{"formula": "AlB2-type B₂Ho", "case": "+1% (0001) biaxial strain", "xc": "GGA-PBE", "out-of-plane strain ε⊥ for the (0001) orientation [%]": -0.398}
{"formula": "MoO₆W", "sg": "P4mm, #99", "case": "[100] axis strained uniaxially by +3%", "xc": "HSE06@PBE", "computed minimum direct energy gap [eV]": 1.769}
{"formula": "SnGeSi2O8", "sg": "Pmmm", "case": "+0.8% uniaxial strain along [010]", "xc": "GGA-PBEsol", "average electron effective mass [m_e]": 0.29}
{"formula": "AlAs₄In₅P₂", "sg": "Pm, #6", "case": "under biaxial strain of -2.4% in the (001) plane, other dimensions fixed", "xc": "GGA-PBE", "energy relative to the unstrained structure [meV/atom]": 13.54, "mean in-plane stress (negative in compression) [GPa]": -3.533}
{"formula": "spinel CdCr₂S₄", "case": "AFM stacking of FM (001) layers", "xc": "LAK", "remark": "doubtful: it includes the strain energy of another functional's geometry", "energy referenced to the state obtained from a ferromagnetic (FM) initial guess [meV per Cr atom]": 41.95}
{"formula": "YSc2N3", "sg": "P-3m1", "case": "+2% biaxial strain in the (10-10) plane, other dimensions held", "xc": "DFT-LDA", "electronic density of states near the Fermi level (within about 0.2 eV) [states/eV per atom]": 0.028}
{"formula": "CHfSiSn", "sg": "P3m1, #156", "xc": "PET-OMat-S (machine-learned potential)", "elastic stiffness coefficient c11 [GPa]": 144.3, "elastic stiffness coefficient c12 [GPa]": 62.99, "elastic stiffness coefficient c13 [GPa]": 50.11, "elastic stiffness coefficient c33 [GPa]": 270.2, "elastic stiffness coefficient c44 [GPa]": -35.10}
{"formula": "3C-CSi", "measured": "a = 4.36 Å (3C, 300 K), density 3.21 g/cm³ (3C)", "xc": "GGA-PBEsol", "cell parameter a [Å]": 4.364, "mass per unit volume [g/cc]": 3.204, "average nearest-neighbor distance [Å]": 1.890, "minimum distance from Si to any other atom [Å]": 1.890}
{"formula": "C₃Ge₂Si₅", "sg": "Imm2, #44", "xc": "DFT-LDA", "atomic volume [Å^3/atom]": 14.2}
{"formula": "CaHf₂S₆W₂", "sg": "P4/mmm, #123", "xc": "revPBE", "electronic density of states near the Fermi level (within about 0.4 eV) [states/eV per atom]": 0.308}
{"formula": "cuprite Cu₂O", "case": "under biaxial strain of +1.5% in the (001) plane, other dimensions fixed", "xc": "GGA-PBEsol", "wavenumber of the lowest-lying optical phonon at the Brillouin zone centre (negative if imaginary) [cm^-1]": 67.58}
{"formula": "GeNi₄Si₃", "sg": "Pm, #6", "case": "-1.6% (001) biaxial strain", "xc": "MACE-MPA-0 (machine-learned potential)", "atomic volume [Å^3/atom]": 12.3}
{"formula": "GeSi", "sg": "P-6m2, #187", "case": "[11-20] axis strained uniaxially by +1%", "measured": "Si0.5Ge0.5 (alloy, amorphous): optical gap 1.43 eV (film, hydrogenated a-Si,Ge:H, about 50 at.% Ge, magnetron sputtered, Tauc plot)", "xc": "HSE", "computed energy gap [eV]": 0.90}
{"formula": "BaSrTi2O6", "sg": "R3m", "case": "-1% biaxial strain in the (0001) plane", "xc": "GGA-PBEsol", "cell parameter a [Å]": 5.528, "unit cell dimension c [Å]": 13.78, "mass per unit volume [g/cc]": 5.693, "average nearest-neighbor distance [Å]": 2.066, "shortest center-to-vertex distance in the Ti coordination polyhedron [Å]": 1.900, "maximum distance from Ti to its first-shell neighbors [Å]": 2.037}
{"formula": "CsCrAs2O7", "sg": "P-1", "measured": "CsCrAs2O7 (P21/c): volume 15.05 Å³/atom (293 K, diffraction)", "xc": "PBE+U", "atomic volume [Å^3/atom]": 16.1}
{"formula": "Ru4Ge3Si", "sg": "R3", "case": "-1% biaxial strain in the (0001) plane", "xc": "r²SCAN", "cell parameter a [Å]": 6.780, "unit cell dimension c [Å]": 8.327, "mass per unit volume [g/cc]": 9.772, "average nearest-neighbor distance [Å]": 2.427, "shortest center-to-vertex distance in the Ru coordination polyhedron [Å]": 2.418, "maximum distance from Ru to its first-shell neighbors [Å]": 2.972}
{"formula": "O₆Pb₂SnTi", "sg": "P4mm, #99", "case": "-3% (001) biaxial strain", "xc": "GGA-PBEsol", "atomic volume [Å^3/atom]": 13.5}
{"formula": "hexagonal FeTe", "sg": "P63/mmc", "xc": "PW91", "net magnetization [Bohr magnetons per atom]": 0.94}
{"formula": "In2GaAlN4", "sg": "P3m1", "case": "+0.5% biaxial strain in the (0001) plane", "xc": "PET-MAD-S 1.6 (machine-learned potential)", "energy relative to the unstrained structure [meV/atom]": 0.663, "mean in-plane stress (negative in compression) [GPa]": 1.598}
{"formula": "Ge₅Si₃", "sg": "R3m, #160", "case": "[0001] axis strained uniaxially by +1.5%", "xc": "GFN1-xTB (tight binding)", "energy relative to the unstrained structure [meV/atom]": 1.851, "stress along the uniaxial loading direction (positive for tension) [GPa]": 1.674}
{"formula": "AlAs₃Ga₂", "sg": "Imm2, #44", "case": "under biaxial strain of +2% in the (001) plane, other dimensions fixed", "xc": "HSE06@PBE", "computed energy gap [eV]": 1.31}
{"formula": "HfZrSn2O8", "sg": "Cmm2", "xc": "GGA-PBE", "average electron effective mass [m_e]": 0.43}
{"formula": "BrHg", "sg": "I4/mmm, #139", "case": "[110]–[001] shear strain: +2.25%", "xc": "DFT-LDA", "remark": "doubtful: the k-points may have missed a band edge, or a crossing of bands", "computed energy gap [eV]": 1.69}
{"formula": "AsO₂", "sg": "P4₂/mnm, #136", "measured": "As2O4 (phase not stated): formation enthalpy -800.1 kJ/mol, or -1.3821 eV/atom (298 K)", "xc": "r²SCAN", "ΔEf [eV atom⁻¹]": -0.92}